Calculated properties

At the r2SCAN+rVV10 level, Ba3 Pt1 S5 (P6$_{3}$/mcm, No. 193) shows a volume of 25.5 A^3/atom.

At the r2SCAN level, Cu1 Fe1 Se2 (Fmm2, No. 42) shows a maximum altermagnetic spin splitting of 0.33 eV, an avg. altermagnetic splitting ΔE$_{avg}$ of 0.069 eV and a stabilization energy of the best altermagnetic state over the best non-altermagnetic state of 23.3 meV per magnetic atom.

At the r2SCAN level, B4 Re5 V3 (Pm, No. 6) shows a compression modulus of 345 GPa.

According to r2SCAN+U+rVV10, Cr1 F6 K1 Ni1 (Imma, No. 74) has a density ρ of 3.37 g/cm3 and a decomposition energy ΔE$_{d}$ (compound minus competing phases) of 30 meV per atom.

According to r2SCAN+U, La3 Ni1 O8 Sr1 Zn1 (Cm, No. 8) (remark: the magnetic order is undecided) has a maximum local moment m$_{max}$ of 0.97 μ_B, a magnetic polarization J of 0.00 T and a magnetic energy difference ΔE = E$_{other}$ − E$_{FM}$ (lowest-energy other order) of -0.4 meV per magnetic atom.

According to r2SCAN0, F13 Na5 Zr2 (C2/m, No. 12) has a formation energy of -3.68 eV per atom.

At the r2SCAN level, H4 P4 Ru1 (C2/c, No. 15) shows a density ρ of 3.38 g/cm3, a decomposition energy ΔE$_{d}$ (compound minus competing phases) of 49 meV per atom and an atomisation energy per atom of 3.49 eV per atom.

At the r2SCAN+U level, Co1 Fe3 Mg2 O6 (C2/m, No. 12) shows a volume of 9.9 A^3/atom.

At the r2SCAN+rVV10 level, Mn2NiAl (Pmma) shows a maximum local moment m$_{max}$ of 3.58 μ_B, a magnetic polarization J of 0.00 T, an absolute DOS spin polarization at E$_{F}$ of 0.0 % and a magnetic energy difference ΔE = E$_{other}$ − E$_{FM}$ (lowest-energy other order) of -146 meV per magnetic atom.

According to HSE06, Ca4 Ir1 O6 (R$\bar{3}$c, No. 167) has a calculated smallest direct gap of 1.39 eV and a density ρ of 5.31 g/cm3.

According to r2SCAN, Ag1 Rb3 Se1 (Pnma, No. 62) has a formation energy of -0.61 eV per atom.

At the r2SCAN level, Be2TiO4 (R-3) shows a density ρ of 3.15 g/cm3, a decomposition energy ΔE$_{d}$ (compound minus competing phases) of 84 meV per atom and an atomisation energy per atom of 6.42 eV per atom.

According to r2SCAN, Mn2 Na1 O3 (Immm, No. 71) has a formation energy of -1.97 eV per atom.

According to HSE06, Ca2AsN3 (C2/m) has a calculated bandgap of 1.62 eV.

In the lab, RbAuTe (Pmma) shows a volume of 36.20 Å³/atom (diffraction). At the r2SCAN level, RbAuTe (Pmma) shows a volume of 39.4 A^3/atom.

At the r2SCAN level, Zr2Ir2Sn (Immm) shows a total magnetic moment per atom of 0.00 Bohr magnetons per atom.

At the r2SCAN+U level, F5 Mn1 V1 (C2/c, No. 15) shows a maximum local moment m$_{max}$ of 4.16 μ_B, a magnetic polarization J of 0.00 T and a magnetic energy difference ΔE = E$_{other}$ − E$_{FM}$ (lowest-energy other order) of -5.9 meV per magnetic atom.

At the r2SCAN+rVV10 level, Cl6 K1 Nb1 (Cc, No. 9) shows a density ρ of 2.44 g/cm3 and an atomisation energy per atom of 3.70 eV per atom.

At the PBE level, Dy1 Mg4 (P2$_{1}$/m, No. 11) (spin polarization neglected) shows a rigidity modulus of 18 GPa and an elastic modulus (E) of 47 GPa.

According to r2SCAN+U, B2 Mo1 O6 Y1 (R$\bar{3}$, No. 148) has a formation energy of -2.91 eV per atom.

According to PBEsol, quasi-harmonic to first order, beta-TaON has an average linear thermal expansion coefficient at room temperature (PBEsol) of 4.3 10⁻⁶/K, a mean linear CTE (300–1000 K, PBEsol) of 5.5 10⁻⁶/K and a GGA-PBEsol mean Grüneisen coefficient at room temperature of 1.31.

In experiments on LaAs (Fm-3m), the cohesive energy is 1039 kJ/mol (heats of formation). At the r2SCAN level, rock-salt LaAs shows a density ρ of 5.96 g/cm3, a decomposition energy ΔE$_{d}$ (compound minus competing phases) of -270 meV per atom, an atomisation energy per atom of 5.24 eV per atom and a D(E$_{F}$) of 0.00 per eV per atom.

According to r2SCAN+U, F7 Ga1 Li1 Mn1 (Cc, No. 9) (remark: the magnetic order is undecided) has a total magnetic moment per atom of 0.40 Bohr magnetons per atom.

According to the Hubbard-I limit (on PBEsol, with multiplets scaled to measurement), YbSbO4 (I41/amd) has a CT energy (filled bands → 4f) of 4.4 eV and a Hubbard-I lanthanide valency of 3.

At the r2SCAN level, As2 Cs2 Sn1 (Ibam, No. 72) shows a density ρ of 4.38 g/cm3, a decomposition energy ΔE$_{d}$ (compound minus competing phases) of -62 meV per atom and an atomisation energy per atom of 2.66 eV per atom.

According to PBE, Mn5 Rb2 Te6 (F222, No. 22) has a total magnetic moment per atom of 0.38 Bohr magnetons per atom.

At the r2SCAN+rVV10 level, Cs1 F7 Sc2 (Cmcm, No. 63) shows a formation energy of -4.05 eV per atom.

According to r2SCAN+rVV10, Cl2 Li1 Mg2 P1 (P$\bar{3}$m1, No. 164) has a volume of 21.6 A^3/atom.

At the HSE06 level, Ca1 H1 O2 V1 (I4/mcm, No. 140) shows a formation energy of -2.26 eV per atom.

At the r2SCAN+U+rVV10 level, Cs2CrCl4 (Cmce) shows a volume of 31.2 A^3/atom.

Measurements on Fe2 O5 Sr2 (Ima2) find a Néel temperature of 700 K. According to r2SCAN+rVV10 fit to orders, Monte Carlo, Fe2 O5 Sr2 (C2/c, No. 15) (transition: Néel) has a T_N from exchange constants fitted to spin-configuration energies of 915 K.

At the HSE06 level, double perovskite Sr$_{2}$YRuO$_{6}$ shows a formation energy of -2.54 eV per atom.